DFT results

compound  space group  case  experiment  theory  remark  cell volume per atom [A^3/atom]
tetragonal strontium hafnium niobium oxide Sr₂HfNbO₆  P4/mmm, No. 123  -  -  DFT-PBE  -  14
high-temperature clinoenstatite (MgSiO3)  C2/c  -1.5% biaxial strain in the (001) plane  unstrained MgSiO3 (Pbca): volume 10.39 Å³/atom (diffraction)  rigid-ion Morse (force field)  -  11
tetragonal niobium palladium phosphide Nb₄Pd₃P₈  P4̄m2, No. 115  at 6 GPa  -  SevenNet-0 (machine-learned potential)  -  15
tetragonal indium silver oxide InAgO  P4̄2m, No. 111  -  -  DFT-r2SCAN  -  20
tetragonal La₂SbO₂  I4/mmm, No. 139  -  -  DFT-PBEsol  -  22
cubic InB₃As₄  P4̄3m, No. 215  -  -  RPBE+D3  -  17
WCS  C2/m  -  -  DFT-PBE  -  12
rhombohedral platinum nickel telluride PtNiTe₂  R3m, No. 160  +1% biaxial strain in the (0001) plane  -  PBE+D3(BJ)  -  21
tetragonal Zr₂Nb₃C₂N₃  I4mm, No. 107  +1.5% biaxial strain in the (100) plane  -  DFT-r2SCAN  -  12
tetragonal lead magnesium tin telluride Pb₂MgSn₂Te₅  P4mm, No. 99  -  -  DFT-PBEsol  -  30
α-Y  -  +0.75% uniaxial strain along [11-20]  unstrained Y (P63/mmc): volume 33.01 Å³/atom (diffraction)  DFT-PBEsol  -  31
GeSiO4  P63  -  -  rigid-ion Morse (force field)  doubtful  19
hexagonal GaBNAs  P6̄m2, No. 187  -  -  PBE+D3(BJ)  -  16
monoclinic ordered Ge₀.₅Si₂.₅N₄  Pm, No. 6  +3% uniaxial strain along [010]  -  DFT-PBE  -  11
wurtzite MgO  P6₃mc, No. 186  +1.6% uniaxial strain along [0001]  unstrained MgO (Fm-3m): volume 9.31 Å³/atom (296 K, diffraction)  DFT-PBEsol  -  12
monoclinic Si₃CGe₂  Cm, No. 8  -  -  DFT-PBEsol  -  17
tetragonal RuPdZnPb intermetallic  P4mm, No. 99  +0.8% biaxial strain in the (001) plane  -  PET-MAD-S 1.6 (machine-learned potential)  -  16
monoclinic ordered Ta₀.₅Nb₀.₅As₀.₃₇₅P₀.₆₂₅  Pm, No. 6  -  -  PET-MAD-S 1.6 (machine-learned potential)  -  16
orthorhombic iridium tungsten oxide IrWO₅  Amm2, No. 38  +1% uniaxial strain along [010]  -  PET-MAD-S 1.6 (machine-learned potential)  -  13
trigonal ordered ZnS₀.₅Se₀.₅  P3m1, No. 156  -2.25% uniaxial strain along [0001]  -  PET-OMat-S (machine-learned potential)  -  22
Bi2O3  P-3m1  at 1.5 GPa  Bi2O3 (P-421c) at ambient pressure: volume 16.91 Å³/atom (diffraction)  DFT-PBE  -  16
FePdAs2Se2  P21  at 10 GPa  -  DFT-PBEsol  -  16
MnGa2SnO6  P-6m2  -  -  PET-OMat-S (machine-learned potential)  -  12
rhombohedral GeGa₂Te₄  R3̄m, No. 166  +2.4% biaxial strain in the (0001) plane  -  DFT (LDA)  -  26
orthorhombic hafnium titanium nitride HfTiN  Cmmm, No. 65  +1.2% uniaxial strain along [010]  -  MACE-MPA-0 (machine-learned potential)  -  14
fluorite-type CoSi₂  -  -3% biaxial strain in the (001) plane  unstrained CoSi2 (Fm-3m): volume 12.87 Å³/atom (diffraction)  DFT-PBEsol  -  12
tetragonal PtHg₂ intermetallic  P4/mmm, No. 123  +1.5% uniaxial strain along [110]  unstrained PtHg2 (P4/mmm): volume 21.33 Å³/atom (diffraction)  PET-MAD-S 1.6 (machine-learned potential)  -  22
trigonal W₃SnS₄Te₄  P3m1, No. 156  -  -  r2SCAN+D3(BJ)  -  23
cuprite-type Ag₂O  -  -  volume 17.50 Å³/atom (diffraction)  DFT-PBE  -  19
Ba₂CuTlO₅ (Tl-1201)  -  +2% biaxial strain in the (001) plane  unstrained Ba2CuTlO5 (P4/mmm): volume 15.71 Å³/atom (diffraction)  MACE-MPA-0 (machine-learned potential)  -  16
monoclinic indium gallium aluminum nitride In₂Ga₃AlN₆  Pm, No. 6  +1.5% biaxial strain in the (001) plane  -  GFN1-xTB (tight binding)  -  14
trigonal ordered W₀.₅Mo₀.₅Se₀.₂₅Te₁.₇₅  P3m1, No. 156  -3% biaxial strain in the (0001) plane  -  optB88-vdW  -  25